PBEsol predicts that tetragonal Zr$_{4}$AgCu [I422, #97] has a frequency of the lowest Γ-point optical mode (negative values denote imaginary frequencies) of 62.85 cm⁻¹.

When TiS (R-3m) is measured, the volume is 14.86 Å³/atom (diffraction). r2SCAN gives TiS [I41md] a mean atomic volume of 14.8 Å^3/atom.

r2SCAN predicts that tetragonal Pd$_{2}$InTi [P4/mmm, #123] (remark: without LO-TO splitting) has a highest phonon wavenumber at q = 0 (without LO–TO splitting) of 236 cm⁻¹.

HISS gives triclinic ZnCuP$_{2}$O$_{7}$ [P1, #1] a theoretical energy band gap of 4.85 eV.